DFT results

DFT-PBE gives the (11-20) surface of CdZn2O3 in P3m1 (10.1 Å film) a surface energy of 0.63 J/m². DFT-PBEsol gives a neutral Bi vacancy in GeBiTe2 in R-3m (28-atom cell, from the pure elements) a formation energy E$_{f}$ of -0.52 eV. WC+SOC predicts that Sn substituting for As (next to 6 Sb) in LaSb2As3 in Amm2 (under +1.5% of biaxial strain in the (10-10) plane (on the ordered crystal's own axes), 16.7% Sn) has a DOS near E$_{F}$ (about ±0.4 eV) of 0.480 states/eV per atom. MACE-MPA-0 (machine-learned potential) gives SnInAu$_{2}$Sb$_{2}$ in R3m, No. 160 (remark: doubtful: it relaxed to a cell whose proportions differ from the given one's by over 8%) a lowest ω$_{opt}$(Γ) (< 0 if imaginary) of 29.81 cm^-1. DFT-PBE predicts that Sn$_{2}$VNb$_{5}$ in P-4m2, No. 115 (remark: doubtful) has a DOS near E$_{F}$ (about ±0.4 eV) of 1.124 states/eV per atom. DFT-PBEsol predicts that the (11-20) surface of HCdOCl in P63mc (7.3 Å film) has an IP of 7.19 eV. In experiments on K2WCl6 (Fm-3m), the formation enthalpy is -1380 kJ/mol, or -1.589 eV/atom (single crystal, 298 K). DFT-PBE gives K2WCl6 in Fm-3m an enthalpy of formation of -1.36 eV per atom. In the lab, bulk In0.5Ga0.5Sb (alloy, F-43m) shows a band gap of 0.43 eV. DFT-PBEsol gives the (11-20) facet of ordered In$_{0.5}$Ga$_{0.5}$Sb in P3m1, No. 156 (4.5 Å film) a computed bandgap of 1.25 eV. PET-MAD-S 1.6 (machine-learned potential) predicts that the (10-10) facet of hexagonal PbPt (7.6 Å film) has a surface energy of 0.71 J/m². HSE06@PBE gives Y$_{3}$Na$_{3}$Se$_{2}$S$_{4}$ in P-1, No. 2 a computed bandgap of 3.17 eV. MACE-MPA-0 (machine-learned potential) gives HfSnSiO$_{6}$ in P2, No. 3 an enthalpy of formation of -2.60 eV per atom. When bulk PbS0.5Se0.5 (alloy, Fm-3m) is measured, the band gap is 0.33 eV (300 K). DFT-r2SCAN predicts that the (11-20) facet of ordered PbS$_{0.5}$Se$_{0.5}$ in R-3m, No. 166 (4.2 Å film) has a computed bandgap of 1.95 eV. DFT-r2SCAN gives a neutral Y antisite on the Tl site (Y$_\text{Tl}$) in YTlS$_{2}$ in R-3m, No. 166 (28-atom cell) an avg. 1NN radial relaxation around the defect (+ outward, − inward) of -0.203 Å and a greatest distance moved by any host atom of 0.212 Å. DFT-r2SCAN gives the (10-11) surface of Au4Cu in R-3m (5.0 Å film) a DOS near E$_{F}$ (about ±0.2 eV) of 0.308 states/eV per atom. PBE+D3(BJ) predicts that Bi substituting for Se (site 3 of 4) in Hf3ZrSe8 in P2/m (1 in 16) has a unit cell dimension a of 6.427 Å, a unit-cell parameter b of 3.686 Å, a unit-cell parameter c of 12.39 Å, a mean dopant-site bond length (CN = 3) of 3.055 Å and a volume change per atom of 0.621 %. HSE06@PBE gives the (010) facet of ordered Sn$_{0.5}$Ge$_{0.5}$O$_{2}$ in Cmmm, No. 65 (13.3 Å film) an IP of 8.81 eV. When bulk In3PAs2 (alloy, F-43m) is measured, the band gap is 0.7 eV (0 K, transmission edge and photoluminescence). DFT-PBE gives the (11-20) facet of In$_{3}$PAs$_{2}$ in P3m1, No. 156 (4.3 Å film) a computed bandgap of 1.64 eV. DFT-PBEsol predicts that the (11-20) facet of Mn$_{2}$SrAs$_{2}$ in P-3m1, No. 164 (5.9 Å film) (remark: not the ground state) has a mean NN distance of 2.495 Å, a film thickness (nucleus to nucleus) of 4.470 Å and a shortest interatomic distance d$_{min}$ of 2.350 Å. DFT-PBEsol gives a neutral Zn vacancy (V$_\text{Zn}$) in ZnTe in I-4m2, No. 119 (under +1.6% of biaxial strain in the (001) plane, 32-atom cell) an avg. 1NN radial relaxation around the defect (+ outward, − inward) of -0.176 Å and a greatest distance moved by any host atom of 0.179 Å. optB88-vdW gives a P substitutional on C (P$_\text{C}$) (site 1 of 3) in VTa$_{4}$C$_{5}$ in R-3m, No. 166 (20% P) a DOS near E$_{F}$ (about ±0.4 eV) of 0.541 states/eV per atom. PET-OMat-S (machine-learned potential) gives an Ag substitutional on Pb (Ag$_\text{Pb}$) (site 1 of 3) in PbGe in P3m1, No. 156 (1 in 12) an energy of substitution of 0.62 eV. revPBE predicts that the (001) surface of TiGeSi in C2/c (4.3 Å film) (remark: doubtful: it includes the strain energy of another functional's geometry) has a surface energy of 1.43 J/m². As measured, bulk PbO (massicot, Pbcm) has a band gap of 2.8 eV. DFT-r2SCAN predicts that a sheet of beta-PbO in Pbcm (1 layer) has a computed bandgap of 3.12 eV. r2SCAN+D4 gives a 2D sheet of Cd$_{3}$Br$_{4}$Cl$_{2}$ in P-1, No. 2 (1 layer) (remark: doubtful: it includes the strain energy of another functional's geometry) an enthalpy of formation of -1.24 eV per atom.